Simulation summary

Task: estimate the r2SCAN0 result for dolomite-type BaB2TiO6 (space group R-3) (+1% uniaxial strain along [0001]).
Answer: calculated electronic band gap 5.41 eV

Task: estimate the PBEsol result for monoclinic ScInSi2O7 (space group #5).
Answer: calculated electronic band gap 3.59 eV

Task: estimate the PBE+rVV10L result for rhombohedral NbAg (space group #166).
Answer: calculated electronic band gap 0.00 eV

Task: estimate the PBE0 result for orthorhombic ZrSiO4 (space group #26).
Answer: calculated electronic band gap 6.88 eV
Experiment gives ZrSiO4 (I41/amd) a band gap of 7.1 eV (estimate from synchrotron-excited luminescence spectra).

Q: What does PBEsol give for monoclinic HfTi (space group #8)?
A: The calculated electronic band gap is 0.00 eV.

Task: estimate the PBE result for rhombohedral Au2AsCl (space group #160).
Answer: calculated electronic band gap 0.00 eV

Q: What does HSE06@PBE give for Mg4H2O5 (space group P-3m1) (+1.5% uniaxial strain along [1-100])?
A: The calculated electronic band gap is 6.06 eV.

Q: What does HSE06@PBE give for CdI2-type MgI2 (space group #164) (biaxially strained by -1.2% in the (0001) plane)?
A: The calculated electronic band gap is 4.42 eV.